Calculated properties

crystal & symmetry & lab value & method & remark & result \\
\hline
Tl2Hg3Te4 & C2/c, No. 15 & optical gap 0.9 eV (at an unstated temperature) & B3LYP & it relaxed far from the starting structure & theoretical energy band gap 2.42 eV \\
USi3 & Pm-3m, No. 221 & volume 16.44 Å³/atom (diffraction) & LAK & - & average volume per atom 16.6 Å³ per atom \\
zinc-blende CdTe & F-43m & refractive index 2.7 (mid-IR optics) & r2SCAN0 & of the electrons alone, at long wavelengths & index of refraction (n) 2.56; optical birefringence 0.000 \\
Nb2AlC MAX phase & P6_3/mmc, No. 194 & - & PBE+D3 & - & formation energy per atom -0.54 eV atom⁻¹ \\
LiMgPO4 & Pnma, No. 62 & - & r2SCAN & - & electronic contribution to the dielectric constant 2.58 \\
β-GaS & - & a = 3.586 Å (GaS type) & vdW-DF-cx & - & a-axis length 3.583 Å; lattice parameter c 15.537 Å \\
Sr2Si5N8 & Pmn2_1, No. 31 & optical gap 4.4 eV (approximate, reflection spectrum) & HSE06+D3 & - & theoretical energy band gap 4.57 eV \\
NaAsSe2 & Pbca, No. 61 & a = 5.83, b = 24.27, c = 11.82 Å (diffraction, on the paper's own axes) & vdW-DF-cx & - & a-axis length 5.798 Å; unit cell dimension b 24.148 Å; lattice parameter c 11.821 Å \\
TaCl3 & C2/m & TaCl3 (phase not stated): formation enthalpy -130.5 kcal/mol (298 K) & PBE0 & - & formation energy per atom -1.34 eV atom⁻¹ \\
Li2In2SiS6 & Cc, No. 9 & a = 12.074, b = 7.022, c = 12.08 Å (single crystal, 296 K, single-crystal diffraction, on the paper's own axes) & revPBE & - & a-axis length 12.420 Å; unit cell dimension b 7.296 Å; lattice parameter c 12.411 Å; lattice angle β 109.70 degrees \\
alpha-Hf & - & longitudinal speed of sound 3671 m/s (hcp, 293 K), transverse speed of sound 2000 m/s (hcp), Debye temperature 252 K (99.96% purity) & revPBE & - & sound velocity, longitudinal 3.71 km/s; speed of sound (shear) 2.08 km/s; characteristic Debye temperature Θ 242 K \\
SiB6 & Pm-3m & - & r2SCAN+rVV10 & from a calculation that gave no moduli & C11 421 GPa; C12 23.5 GPa; C13 23.5 GPa; C33 421 GPa; C44 -13.7 GPa; C66 -13.7 GPa \\